{"formula": "Co₂B", "sg": "I4/mcm", "case": "B-site N, 1 in 8", "xc": "GGA-PBEsol", "density of states within about 0.4 eV of the Fermi level [states/eV per atom]": 1.031, "spin polarisation near the Fermi level [%]": -49.82, "net spin moment of the cell [μB]": 15.84, "largest spin moment on one atom [μB]": 1.096}
{"formula": "Ta₃V₈Au", "sg": "P3m1", "case": "neutral Ta monovacancy (next to 1 Au, 3 Ta and 12 V), 36-atom cell, from the pure elements", "xc": "optB86b-vdW", "remark": "doubtful: it includes the strain energy of another functional's geometry", "formation energy [eV]": 5.05}
{"formula": "CdPt₂Ga", "sg": "Fmmm", "xc": "HSE", "density of states within about 0.4 eV of the Fermi level [states/eV per atom]": 0.218}
{"formula": "Rb₂PoBr₆", "sg": "Fm3̄m", "case": "(111) facet, 12.5 Å film", "xc": "HSE", "mean distance to the nearest neighbour [Å]": 2.974, "distance between the film's outermost nuclei [Å]": 9.552, "shortest distance between two atoms [Å]": 2.740}
{"formula": "Lu₄Co₂Sn₅", "sg": "C2/m", "xc": "BLYP", "density of states within about 0.4 eV of the Fermi level [states/eV per atom]": 0.612}
{"formula": "U₂OsAl₃", "sg": "P6₃/mmc", "xc": "rVV10", "density of states within about 0.4 eV of the Fermi level [states/eV per atom]": 1.624, "spin polarisation near the Fermi level [%]": 49.99, "largest spin moment on one atom [μB]": 2.082}
{"formula": "In₃Ga₃B₂As₈", "sg": "Pm", "case": "In-site Si (site 1 of 3), 1 in 6", "xc": "LDA", "remark": "doubtful: it includes the strain energy of another functional's geometry", "substitution energy [eV]": 0.67}
{"formula": "Hf3TaFe4", "sg": "P4/mmm", "case": "(110) surface, 4.3 Å film", "xc": "PET-OMat-S (machine-learned potential)", "surface energy [J/m2]": 2.01}
{"formula": "HfTaCN", "sg": "P3m1", "xc": "r²SCAN+D3(BJ)", "volume [Å³/atom]": 11.3}
{"formula": "Sc₂Ni₃SnGe", "sg": "Pm", "xc": "MACE-MPA-0 (machine-learned potential)", "volume [Å³/atom]": 16.1}
{"formula": "laurionite-type HPbOI", "case": "(010) facet, 10.4 Å film", "xc": "sX-LDA", "calculated smallest direct gap [eV]": 3.406}
{"formula": "ZrScIr₃In₂", "sg": "Pm", "xc": "GGA-PBEsol", "formation energy [eV/atom]": -0.59}
{"formula": "AuCuSn₃", "sg": "P1̄", "case": "(110) facet, 7.6 Å film", "xc": "vdW-DF-cx", "remark": "doubtful: it includes the strain energy of another functional's geometry", "surface energy [J/m2]": 0.76}
{"formula": "La₂SnI₂", "sg": "P3̄m1", "xc": "r²SCAN+D3(BJ)", "electron effective mass [m_e]": 0.33}
{"formula": "Cs₂ThI₆", "sg": "P3̄m1", "case": "(0001) facet, 20.5 Å film", "xc": "HISS", "remark": "doubtful: it includes the strain energy of another functional's geometry", "surface energy [J/m2]": 0.02}
{"formula": "Cd4SeSTe2", "sg": "I-4", "xc": "r²SCAN", "volume [Å³/atom]": 30.9}
{"formula": "LaBi₂Sb₂", "sg": "Cmcm", "case": "(100) facet, 4.5 Å film", "xc": "PET-OMat-S (machine-learned potential)", "surface energy [J/m2]": 0.45}
{"formula": "Ru₄IrRh₃Co₂", "sg": "C2", "xc": "GGA-PBEsol", "formation energy [eV/atom]": 0.07}
{"formula": "Nb₂PtAl₃", "sg": "P6₃/mmc", "case": "(101̄0) facet, 9.0 Å film", "xc": "HSE", "calculated band gap [eV]": 0.00}
{"formula": "Cs₂CdAsH", "sg": "P2₁/m", "case": "(010) facet, 6.7 Å film", "xc": "GGA-PBEsol", "electron affinity [eV]": 1.56}
{"formula": "InPO₄", "sg": "I4̄", "case": "(100) facet, 5.2 Å film", "xc": "HSE12s", "electron affinity [eV]": 4.56}
{"formula": "ZrS₂", "sg": "Fd3̄m", "case": "(001) facet, 5.1 Å film", "xc": "MS-B86bl", "ionization potential [eV]": 6.02, "observed": "ZrS2 (P-3m1): ionisation energy 6.9 eV (single crystal, (001) face, photoemission threshold)"}
{"formula": "Sr₂Ni₂Sn₂N", "sg": "C2/m", "xc": "GGA-PBEsol", "lowest optical phonon at the zone centre (negative if imaginary) [cm⁻¹]": 92.33}
{"formula": "KCNSe", "sg": "P21/c", "case": "(010) surface, 11.2 Å film", "xc": "GGA-PBEsol", "calculated band gap [eV]": 3.70}